Calculated properties

When CuAu-ordered In$_{0.5}$Ga$_{0.5}$Sb (+1.8% [110]/[001] shear strain) is calculated with DFT (PBEsol), the energy relative to the unstrained cell is 0.974 meV/atom and the shear stress is 0.555 GPa.
When MoSTe$_{3}$W [Pmc2$_{1}$] is calculated with rev-vdW-DF2, the lattice constant a is 3.437 Å, the lattice constant b is 5.943 Å, the lattice constant c is 13.97 Å, the density is 8.083 g/cm³, the mean distance to the nearest neighbour is 2.575 Å and the shortest distance from Te to its first shell of neighbours is 2.717 Å.
We ran Stillinger-Weber (force field) on Cd$_{5}$HgSe$_{3}$Te$_{3}$ [Cm] (under uniaxial strain of +1% in the [100] direction) and found that its volume is 31 Å³ per atom.
When AgMo [R$\bar{3}$m] is calculated with PET-OMat-S (machine-learned potential), the elastic constant C11 is 208.7 GPa, the elastic constant C12 is 236.4 GPa, the elastic constant C13 is 84.20 GPa, the elastic constant C33 is 242.4 GPa and the elastic constant C44 is 49.98 GPa.
When SnSi6C7 [R3m] (+1.5% uniaxial strain along [11-20]) is calculated with GFN1-xTB (tight binding) (remark: doubtful), the electron effective mass is 0.69 electron masses.
We ran PBE+U on MgEu4Tl [Fmmm] and found that its volume is 38 Å³ per atom.
We ran DFT (PBE) on Li2In3Sn2Pb [Pmmm] and found that its density of states at the Fermi level is 0.452 states/eV per atom.
When CoPt [Pm-3m] is calculated with DFT-LDA, the formation energy is 0.1 eV per atom. Experimentally, CoPt (P4/mmm) has a formation enthalpy of -25 kJ/mol (thermochemical compilation).